DFT results

| crystal | symmetry | case | theory | remark | result | experimental value |
|---|---|---|---|---|---|---|
| tungsten disulfide | - | two-dimensional structure, strained +0.5% along both in-plane axes | PBEsol | - | theoretical smallest direct gap 1.868 eV | - |
| BiAgPd3Ni3 | Amm2 | FM | PBEsol | - | magnetic moment 0.11 μB/atom | - |
| Cu4AgRu3 | P2/m | - | PET-OMat-S (machine-learned potential) | - | formation energy 0.32 eV/atom | - |
| CSn4 | I41/amd | - | r2SCAN | - | volume 26.7 Å³/atom | - |
| Ag4Pd2Ti | C2/m | -0.5% [010] uniaxial strain | BLYP | - | density of states within about 0.2 eV of the Fermi level 0.462 states/eV per atom | - |
| CrBaS2 | P4/nmm | (001) in-plane biaxial strain of +3% | PBEsol | - | lattice constant a 4.670 Å; lattice constant c 8.847 Å; density 4.363 g/cm³; mean distance to the nearest neighbour 2.543 Å; shortest distance from Cr to its first shell of neighbours 2.342 Å; longest distance from Cr to its first shell of neighbours 2.450 Å | - |
| silicon tetraiodide | I-43m | - | rev-vdW-DF2 | doubtful: two programs disagree under rev-vdW-DF2 | volume 48.0 Å³/atom | SiI4 (Pa-3): volume 42.98 Å³/atom (diffraction) |
| GaIn2Se2S | P3m1 | - | SevenNet-l3i5+D3(BJ) (machine-learned potential) | - | volume 26.9 Å³/atom | - |
| Mo4W3Nb2 | P-3m1 | - | HISS | - | theoretical band gap 0.00 eV | - |
| Zr5Se4 | I4/m | +1% [110] uniaxial strain | r2SCAN | - | volume 22.3 Å³/atom | - |
| ZrKCs2OF5 | I4mm | - | r2SCAN | doubtful | hole mass (harmonic mean over directions) 5.006 m_e | - |
| Pb7SiC4 | P3m1 | - | PET-MAD-S 1.6 (machine-learned potential) | - | lowest optical phonon at the zone centre (negative if imaginary) 11.22 cm⁻¹ | - |
| Pt4HfSe7Te3 | P3m1 | same cell size and shape as HfSn4Se7Te3 | LAK | - | density of states within about 0.4 eV of the Fermi level 0.240 states/eV per atom | - |
| ZnMgCo4Hf2 | Amm2 | - | r2SCAN | - | density of states within about 0.2 eV of the Fermi level 0.328 states/eV per atom | - |
| Ga2Co2Sc | I4/mmm | - | RPA@r2SCAN | - | formation energy -0.30 eV/atom | - |
| LaPt | P63/mmc | - | LDA | - | volume 25.0 Å³/atom | - |